{"formula": "Ti8CN7", "sg": "Fm-3m", "case": "dilute Nb impurity", "xc": "r2SCAN meta-GGA", "ΔH_sol(Nb) [eV]": -0.74, "Nb solution enthalpy at saturation [eV]": 0.54, "volume change per Nb solute atom [Å^3]": 2.8}
{"formula": "V5CAs3", "sg": "P63/mcm", "case": "(10-11) surface", "xc": "r2SCAN meta-GGA", "workfunction [eV]": 4.3}
{"formula": "Rh4GdSr", "sg": "F-43m", "xc": "r2SCAN meta-GGA", "ρ [g/cm^3]": 9.94, "formation energy ΔE_cp relative to the most competing phases [meV/atom]": 9, "cohesive energy of the solid [eV per atom]": 5.08, "electronic density of states at the Fermi level N(E_F) [per eV per atom]": 0.72}
{"formula": "columbite-type calcium metaniobate", "xc": "derived from HSE06, and from the study of self-trapping (r2SCAN, with the carrier's self-interaction removed), with any spin-orbit correction", "calculated electron polaron level relative to the valence band maximum, with any spin-orbit correction to E_g [eV]": 3.98}
{"formula": "copper diphosphide", "sg": "P2_1/c", "case": "(100) facet", "xc": "r2SCAN+rVV10", "ionization potential (IP) [eV]": 4.2}
{"formula": "potassium orthotungstate", "sg": "C2/m", "xc": "r2SCAN meta-GGA", "bulk modulus K [GPa]": 33}
{"formula": "Ga31TlO48", "sg": "P1", "xc": "r2SCANh", "net magnetization [μB per atom]": 0.0}
{"formula": "Sn3AlLa3", "sg": "C2/m", "xc": "r2SCAN+rVV10", "formation energy from the elements [eV per atom]": -0.8}
{"formula": "V3IrIn12O28", "sg": "Cm", "xc": "HSE06 hybrid DFT", "calculated E_g [eV]": 1.3}
{"formula": "ordered TbGe0.25Si0.75", "sg": "Pmm2", "xc": "r2SCAN meta-GGA", "bulk modulus K [GPa]": 93}
{"formula": "InCu2Te3", "sg": "Cc", "xc": "HSE06 hybrid DFT", "calculated E_g [eV]": 0.0}
{"formula": "chromium monogermanide", "sg": "P2_13", "case": "(201) facet", "xc": "r2SCAN meta-GGA", "surface energy [J/m2]": 1.1}
{"formula": "Sr2Ti2O5", "sg": "P4/mmm", "case": "(101) surface", "xc": "r2SCAN meta-GGA", "workfunction [eV]": 2.5}
{"formula": "c-Zr3N4", "sg": "I-43d", "xc": "r2SCAN meta-GGA", "volume [Å^3/atom]": 11, "experiment": "volume = 10.94 Å³/atom (diffraction)"}
{"formula": "GaBa3N3", "sg": "P6_3/m", "xc": "r2SCAN meta-GGA", "net magnetization [μB per atom]": 0.0}
{"formula": "ZnNiY2", "sg": "Fm-3m", "xc": "r2SCAN meta-GGA", "net magnetization [μB per atom]": 0.0}
{"formula": "Sn8Cd7AgSb8As8", "sg": "P1", "xc": "r2SCAN+rVV10", "volume [Å^3/atom]": 31}
{"formula": "Zr3Si", "sg": "P4_2/n", "case": "(310) facet", "xc": "r2SCAN meta-GGA", "workfunction [eV]": 3.4}
{"formula": "ordered Hf0.25Ti0.75O2", "sg": "P-1", "case": "(010) facet", "xc": "r2SCAN+rVV10", "ionization potential (IP) [eV]": 7.8}
{"formula": "In5P3S3", "sg": "Pmm2", "xc": "HSE06 hybrid DFT", "calculated smallest direct band-gap energy E_g,dir [eV]": 1.73}
{"formula": "Ni2TbGe2", "sg": "I4/mmm", "xc": "r2SCAN meta-GGA", "formation energy from the elements [eV per atom]": -0.7}
{"formula": "Be7ZnSn8As16", "sg": "I-4", "xc": "r2SCANh", "formation energy from the elements [eV per atom]": -0.3}
{"formula": "ordered GeTe0.75Se0.25", "sg": "P2/c", "case": "neutral Se vacancy defect, selenium chemical potential at its upper limit", "xc": "r2SCAN+rVV10", "energy of formation [eV]": 2.1}
{"formula": "AlMg8Sb7F40", "sg": "P1", "xc": "r2SCAN meta-GGA", "volume [Å^3/atom]": 13}
{"formula": "ordered Mg0.2Zn0.8Te", "sg": "P3m1", "case": "(01-11) facet", "xc": "r2SCAN meta-GGA", "surface energy [J/m2]": 0.3}
{"formula": "RuCuO4", "sg": "I4_1md", "case": "neutral O vacancy defect", "xc": "r2SCAN with the RPA's correction", "RPA-corrected oxygen vacancy formation energy [eV]": 0.76}
{"formula": "Ru3Sc3SiP2", "sg": "P-62m", "xc": "r2SCAN meta-GGA", "elongation of the Wulff polyhedron": 1, "ECS flatness": 1.03, "Wulff-averaged surface energy [J/m2]": 2.059, "E_f of a 5 nm nanoparticle [eV per atom]": -1.018, "particle sphericity from the Wulff construction": 0.95}
{"formula": "Bi3LaTe6", "sg": "P2_1/m", "case": "(001) facet", "xc": "r2SCAN+rVV10", "surface energy [J/m2]": 0.4}
{"formula": "Ta3AsTe3", "sg": "P6_3/m", "case": "(21-30) facet", "xc": "r2SCAN meta-GGA", "surface energy [J/m2]": 0.9}
{"formula": "indium titanate", "sg": "Pnma", "xc": "r2SCAN+rVV10", "formation energy from the elements [eV per atom]": -2.5}
{"formula": "GaLa6Si2", "sg": "P-62m", "xc": "r2SCAN+rVV10", "formation energy from the elements [eV per atom]": -0.6}
{"formula": "Zr16Ta8AgC16", "sg": "P-1", "case": "no spin", "xc": "r2SCAN meta-GGA", "volume [Å^3/atom]": 15}